Computed values

Ga2SeS (Pmn21), (100) surface, 7.5 Å film by DFT (LDA) => E_vac − E_VBM 5.8 eV
ordered W0.5Mo0.5Se2 (P-6m2), substitutional niobium on the molybdenum site, on 1 of 4 sublattice sites by hybrid DFT (HSE06) => calculated width of the largest electronic gap close to EF 0.996 eV, calculated energy gap between occupied and unoccupied states 0.000 eV; vs experiment: W0.5Mo0.5Se2 (monolayer, P63/mmc): optical gap 1.57 eV (monolayer, 300 K, photoluminescence)
Cu4AgNi (Cm), (010) surface, thickness t = 3.7 Å by DFT-PBE => surface energy σ 1.4 J m⁻²
Zr2HfN3 (P-3m1), neutral hafnium monovacancy, 24-atom simulation cell, with respect to the elemental phases by DFT-PBEsol (remark: doubtful) => formation energy 3.3 eV
CdTe, (110) surface, thickness t = 9.3 Å by vdW-DF-C09 => surface energy σ 0.4 J m⁻²
rock-salt LaSe (Fm-3m), (110) surface, 6.3 Å film by DFT (LDA) => mean nearest-neighbour (NN) spacing 2.924 Å, z_max − z_min of the slab's atomic positions 4.315 Å, shortest interatomic distance 2.853 Å
Co3Fe2 (C2/m), (001) surface, thickness t = 7.9 Å by MEAM (force field) => surface energy σ 2.5 J m⁻²
Si, substitutional boron, on 1 of 32 sublattice sites by DFT-PBE => calculated width of the largest electronic gap close to EF 0.551 eV, calculated energy gap between occupied and unoccupied states 0.000 eV; vs experiment: undoped Si (diamond, Fd-3m): band gap 1.14 eV
TiSnS2Se2 (P2/m), sheet, 1 layer by DFT (LDA) => formation enthalpy -0.8 eV/atom
Ga2TeSe (P3m1), sheet, 3 layers by PBE+D3(BJ) (remark: doubtful) => E_vac − E_CBM 4.4 eV
C16 NiZr2 (I4/mcm) by DFT-PBE => N(E) within ~0.4 eV of EF 1.177 states/eV per atom
Co7Ir3 (P3m1) by SevenNet-l3i5 (machine-learned potential) => formation enthalpy 0.0 eV/atom
ordered NiCl1.5Br0.5 (C2/m) by r²SCAN+rVV10 => largest atomic spin magnetic moment 1.568 Bohr magnetons
Ru2CuAg (P2/m) by PET-OMAD-S (machine-learned potential) => mixing energy relative to RuCu and RuAg in the R-3m structure 30.40 meV per atom
Cu5Ni (C2/m), (100) surface, thickness t = 18.4 Å by DFT (r2SCAN) => surface energy σ 1.6 J m⁻²
PdLi2O2 (Immm) by DFT-PBEsol => calculated band-gap energy 1.1 eV
NiPtGeSi (P2_1/m), (010) surface, thickness t = 3.5 Å by DFT-PBEsol => mean nearest-neighbour (NN) spacing 2.273 Å, z_max − z_min of the slab's atomic positions 3.108 Å, shortest interatomic distance 2.187 Å
AlGa5PAs5 (Pm), neutral aluminum antisite on the gallium site (site 2 of 5), 24-atom simulation cell, with respect to the elemental phases by DFT (r2SCAN) (remark: doubtful: it includes the strain energy of another functional's geometry) => formation energy -0.4 eV
CoB (Cmcm), (010) surface, thickness t = 7.1 Å by DFT-PBEsol => N(E) within ~0.2 eV of EF 0.596 states/eV per atom
Cs2MnHF5 (I4mm) by DFT-PBEsol (remark: doubtful) => harmonic mean of the directional hole effective masses 7.383 m_0, largest atomic spin magnetic moment 2.212 Bohr magnetons
Ba2SrCl6 (P-62m) by DFT-PBEsol => static εr 10
cubic AgK2SbCl6 by DFT (r2SCAN) => formation enthalpy -1.4 eV/atom
MnP-type NiGe, (100) surface, thickness t = 10.8 Å by DFT-PBEsol => work function Φ 4.7 eV
CdI2-type MgCl2, isolated sheet, number of layers: 3 by DFT (LDA) => calculated band-gap energy 5.4 eV; vs experiment: bulk MgCl2 (R-3m): band gap 9.2 eV
ordered Ga0.5Al0.5As (P3m1), neutral aluminum monovacancy (site 2 of 3), supercell of 48 atoms by DFT (r2SCAN) (remark: doubtful: the moment doesn't fit the electron count, so bands are partly filled on this k-mesh) => total spin moment per cell 1.163 Bohr magnetons, largest atomic spin magnetic moment 0.225 Bohr magnetons
CuAu-I ordered InGaAs2 (P-4m2), neutral Ga interstitial, 32-atom cell, from the pure elements by PBE+D3(BJ) (remark: doubtful: it includes the strain energy of another functional's geometry) => formation energy 2.2 eV
FeMgClI2Br, isolated sheet by DFT (r2SCAN) => magnetic moment per atom 0.7 μ_B/atom
C15 Fe2Hf, substitutional platinum on the iron site, on 1 of 16 sublattice sites by DFT-PBEsol => N(E) within ~0.4 eV of EF 0.872 states/eV per atom, electron spin polarization in an energy window around EF -19.39 %, total spin moment per cell 25.01 Bohr magnetons, largest atomic spin magnetic moment 1.913 Bohr magnetons
beta-Si3N4, (0001) surface, thickness t = 7.3 Å by DFT (LDA) => E_vac − E_CBM 4.4 eV; vs experiment: Si3N4 (amorphous): electron affinity 2.1 eV
Zn2HfBa (P4/mmm) by PET-MAD-S 1.6 (machine-learned potential) => GH 25.01 GPa, Hill Young's modulus EH 65.23 GPa, C11 75.29 GPa, C12 49.39 GPa, C13 40.29 GPa, C33 89.63 GPa
MoSSe (P-3m1), isolated sheet, number of layers: 3 by PBE+D3(BJ) => calculated band-gap energy 0.7 eV; vs experiment: MoSSe (Janus 1H monolayer, P3m1): optical gap 1.75 eV (monolayer, 77 K, photoluminescence)
ScPO4 (I-4), (100) surface, thickness t = 8.6 Å by DFT-PBE => mean nearest-neighbour (NN) spacing 1.603 Å, z_max − z_min of the slab's atomic positions 8.257 Å, shortest interatomic distance 1.476 Å